Simulation summary

With PET-OMAD-S (machine-learned potential), we obtain for tetragonal Al4GaAs2P3 (space group #119) a bulk modulus B0 of 76 GPa.

With LDA, we obtain for hexagonal CoTiGe (space group #189) a DOS near EF (about ±0.2 eV) of 0.926 states/eV per atom and a highest spin magnetic moment among all atomic sites of 0.000 μB.

In experiments on Y2SrO4 (Pnma), the band gap is 6.1 eV (vacuum-ultraviolet reflectance). With HSEsol+SOC, we obtain for orthorhombic Y2SrO4 (space group #63) a calculated Eg (direct) of 4.668 eV.

With rSCAN, we obtain for rhombohedral Zn2CuLa (space group #160) (using the LaPtZn2 cell parameters) a DOS near EF (about ±0.2 eV) of 0.723 states/eV per atom and an avg. Fermi velocity vF of 3.707 10⁵ m/s.

Calculations on trigonal Mn3LiS4F2 (space group #164) (under uniaxial strain of +2% in the [11-20] direction) with r2SCAN+rVV10 yield a DOS near EF (about ±0.2 eV) of 0.260 states/eV per atom, a spin polarization around the Fermi energy of 95.20 %, a highest spin magnetic moment among all atomic sites of 4.144 μB, an energy difference ΔE with respect to the unstrained lattice of 1.667 meV atom⁻¹ and a uniaxial tensile stress (negative in compression) of 1.750 GPa.

Calculations on triclinic Hg4Pb2Se3S3 (space group #1) (+1% equibiaxial strain in (001)) with DD-r2SCANH yield a calculated VBM–CBM gap of 1.99 eV.

With HISS, we obtain for hexagonal Ni5V (space group #189) a calculated VBM–CBM gap of 0.00 eV.

Calculations on cubic Sc6B2InSn (space group #225) with PBEsol yield a longitudinal sound speed in the polycrystalline material of 6.328 km/s, a transverse elastic wave velocity in the polycrystal of 3.925 km/s and a ΘD (elastic) of 477.0 K.

With HSE06, we obtain for rhombohedral CrZnF6 (space group #148) (under uniaxial strain of +2.4% in the [0001] direction) a net spin moment of 0.25 μ_B/atom.

With r2SCAN, we obtain for tetragonal Au5Sc (space group #123) a c-axis resistivity–mean free path product of 13.81 10⁻¹⁶ Ω m².

With vdW-DF-cx, we obtain for tetragonal Au3Zr2Al (space group #123) a volume of 18.0 Å³/atom.

Calculations on rhombohedral InGaSSe (space group #160) with r2SCAN yield a lowest optical phonon frequency at Γ (imaginary shown as negative) of -37.40 1/cm.